compound; symmetry; system; functional; remark; result; experimental value
PtIr2Cu3; P-6m2; -; DFT-PBEsol; -; DOS near EF (about ±0.2 eV) 1.086 states/eV per atom; -
AgBeAs; P63/mmc; -; hybrid DFT (HSE06); -; computed bandgap energy 0.5 eV; -
Cs1 Nb1 O3; R3m; -; DFT (r2SCAN); -; heat of formation -2.6 eV atom⁻¹; -
2H-AgAlO2; -; +1.5% uniaxial strain along [1-100]; DFT (r2SCAN); without LO-TO splitting; highest Γ-point phonon frequency 801 cm^-1; unstrained AgAlO2 (3-layer polytype, R-3m): highest zone-centre phonon = 711 cm⁻¹ (powder, Raman)